Task: estimate the MN15 result for rhombohedral LiSr2O6I [#148].
Answer: theoretical minimum vertical band gap 6.567 eV

Q: What does DD-RSH-CAM give for tetragonal Cs3AuBr2 [#139]?
A: The theoretical bandgap energy is 4.6 eV.

Task: estimate the PBEsol result for trigonal CaMg5As4 [#164].
Answer: frequency of the lowest Γ-point optical mode (negative values denote imaginary frequencies) 63.91 cm^-1

Task: estimate the r²SCAN+SOC result for tetragonal Zr4AgGa [#97].
Answer: formation energy -0.2 eV/atom

Task: estimate the WC result for cubic V3Rh [#223].
Answer: atomic volume 13 A^3/atom
Measurements on V3Rh (Pm-3n) find a volume of 13.54 Å³/atom (diffraction).

Q: What does EAM (force field) give for orthorhombic TaW5 [#65] (at 1.5 gigapascals) (remark: without LO-TO splitting)?
A: The maximum zone-center phonon frequency (no LO-TO splitting) is 228 cm^-1.

Q: What does PBEsol give for tetragonal Zn4SSe2Te [#121] (uniaxially strained by -2% along [001]) (remark: without LO-TO splitting)?
A: The maximum zone-center phonon frequency (no LO-TO splitting) is 299 cm^-1.

Task: estimate the r²SCAN result for monoclinic BiInF4 [#15] (remark: without LO-TO splitting).
Answer: maximum zone-center phonon frequency (no LO-TO splitting) 477 cm^-1

Q: What does B3PW91 give for monoclinic MgGeP2O8 [#12] (uniaxially strained by +2% along [001])?
A: The theoretical minimum vertical band gap is 5.908 eV.

Q: What does PET-OMat-S (machine-learned potential) give for rhombohedral Ag4CaP2 [#166]?
A: The atomic volume is 19 A^3/atom.

Q: What does HSE06 give for tetragonal Mg2ZnHgS4 [#111]?
A: The ρ_calc is 4.047 g/cm³, the ⟨dNN⟩ is 2.412 angstrom, the unit-cell parameter a is 5.690 angstrom, the lattice parameter c is 5.613 angstrom and the average Mg-site bond length (4 nearest neighbors) is 2.449 angstrom.

Q: What does MACE-MPA-0 (machine-learned potential) give for rhombohedral LuCuOS [#166]?
A: The frequency of the lowest Γ-point optical mode (negative values denote imaginary frequencies) is 82.25 cm^-1.